When the Hf-Ag-Cd compound Hf2AgCd (P4mm, no. 99) ((001) plane strained biaxially by +3%) is calculated with PET-OMAD-S (machine-learned potential), the frequency of the lowest Γ-point optical mode (negative values denote imaginary frequencies) is 86.96 cm⁻¹.
When unstrained Cs2SiF6 (Fm-3m) is measured, the volume is 19.52 Å³/atom (diffraction). When cesium hexafluorosilicate (Fm-3m, no. 225) (ε_[111] = +1%, uniaxial) is calculated with PET-MAD-S 1.6 (machine-learned potential), the volume per atom is 19.5 Å³ per atom.
When D022 niobium trialuminide is calculated with MACE-MPA-0 (machine-learned potential) (remark: without LO-TO splitting), the maximum zone-center phonon frequency (no LO-TO splitting) is 363 cm⁻¹.
In the lab, unstrained CaSe (NaCl structure, Fm-3m) shows a band gap of 3.85 eV (2 K, indirect, X-Gamma). When rock-salt CaSe (Fm-3m) (-1.2% uniaxial strain along [111]) is calculated with PBE0, the calculated bandgap is 3.67 eV.
When paraelectric lithium tantalate (ε_[1-100] = -2.25%, uniaxial) is calculated with DFT-PBEsol (remark: without LO-TO splitting), the maximum zone-center phonon frequency (no LO-TO splitting) is 909 cm⁻¹.
When Al8Se5S3 (P3m1) (on the lattice of Ga8Se5S3) is calculated with r2SCAN+D3(BJ), the m_e* is 0.51 m_e.
When an isolated sheet of SSeZr (using the PtSSe cell parameters) is calculated with DFT-HSE06, the calculated bandgap is 1.04 eV.
As measured, NaTaO3 (Pnma) has a volume of 11.74 Å³/atom (diffraction). We ran MACE-MPA-0 (machine-learned potential) on NaTaO3 (R3c) and found that its volume per atom is 12.3 Å³ per atom.
Experiment gives unstrained SnO2 (P42/mnm) a volume of 11.92 Å³/atom (diffraction). We ran AM05 on tetragonal rutile tin dioxide ((110) plane strained biaxially by -2%) and found that its volume per atom is 11.9 Å³ per atom.
We ran DFT-r2SCAN on HfSnO4 (hafnium tin oxide) (P-4m2, no. 115) and found that its ΔH_f is -2.83 eV/atom.
We ran PET-OMat-S (machine-learned potential) on beta-Sn3N4 (P63/m) and found that its ΔH_f is 0.26 eV/atom.
We ran DFT-PBEsol on BLiS4Si (I-4, no. 82) and found that its ΔH_f is -0.77 eV/atom.
We ran SevenNet-0 (machine-learned potential) on AlAsIn2P2 (P3m1, no. 156) ((0001) plane strained biaxially by +1.5%) and found that its E(ε) − E(0) is 3.973 meV/atom and its mean biaxial stress (tension positive) is 1.656 GPa.
When RuPd2NiSi4 (ruthenium palladium nickel silicide) (Pm, no. 6) (ε_[100] = +2.4%, uniaxial) is calculated with MACE-MPA-0 (machine-learned potential), the volume per atom is 13.9 Å³ per atom.
We ran DFT-PBEsol on an isolated sheet of arsenic telluride (+1.6% in-plane biaxial strain) and found that its mean nearest-neighbour distance is 2.719 Å, its distance between the outermost atomic planes is 5.891 Å, its smallest first-neighbour distance of tellurium is 2.635 Å and its longest Te–neighbour distance in the first coordination sphere is 3.230 Å.
When CuZn5O6 (Cm) is calculated with DFT-PBE, the average nearest-neighbor distance at the 4-coordinate Cu site is 1.999 Å.